Simulation summary

Compound & Symmetry & System & Functional & Remark & Result & observed \\
\hline
Hg2SiGeP4 & I-4, tetragonal & - & WC & - & electron band mass 0.06 m_e & - \\
TiPtSi & F-43m, cubic & +1% biaxial strain in the (110) plane & PBEsol+DMFT & - & highest long-lived on-site d-electron moment in the paramagnetic (PM) phase 0.000 Bohr magnetons; max. instantaneous d moment 1.575 Bohr magnetons & - \\
Ca2Ta2O7 & Fd-3m & - & vdW-DF-cx & - & volume per atom 12.9 Å3/atom & volume = 12.67 Å³/atom (diffraction) \\
Mg2Pb4Se5Te & P3m1, trigonal & - & GW (G₀W₀@HSE06) & - & calculated minimum direct band gap 2.165 eV & - \\
Li4CuNBrCl & Imm2, orthorhombic & +0.5% biaxial strain in the (010) plane & PET-OMat-S+D3(BJ) (machine-learned potential) & - & volume per atom 15.6 Å3/atom & - \\
Ti2Ag2InGa & P-6m2, hexagonal & - & PBEsol & - & lowest optical-branch frequency at the BZ center (negative for an imaginary mode) 50.94 cm-1; 300 K lattice-scattering resistivity in the basal plane 108.9 μΩ-cm; phonon-limited resistivity along the c axis at 300 K 19.27 μΩ-cm; electron-phonon coupling parameter 0.474; electron mean free path (EMFP) at 300 K 2.739 nm & - \\
K2SrI4 & C2/m, monoclinic & - & r2SCAN & doubtful & electron band mass 0.66 m_e & - \\
Mg6Ga3SiGe2 & C2 & - & PET-OMat-S (machine-learned potential) & - & isotropic aggregate VS 2.391 km/s; Debye temperature from elastic constants 293.7 K & - \\
CdNbPd2 & P4/mmm, tetragonal & - & r²SCAN+rVV10 & - & DOS within ~0.2 eV of EF 0.466 states/eV per atom; avg. Fermi velocity vF 5.578 10⁵ m/s & - \\
ordered ZnS0.5Te0.5 & R3m, rhombohedral & +1.8% shear strain between [0001] and [1-100] & HSE06 & without LO-TO splitting & highest optical phonon frequency at Γ 324 cm-1 & - \\
Ir2AgAuSn8 & I4/mmm, tetragonal & +4.5% shear strain between [001] and [100] & PBEsol & - & lowest optical-branch frequency at the BZ center (negative for an imaginary mode) 55.89 cm-1 & - \\
YRuIr & Imma, orthorhombic & - & PET-OMAD-S (machine-learned potential) & - & bulk modulus K 186 GPa & - \\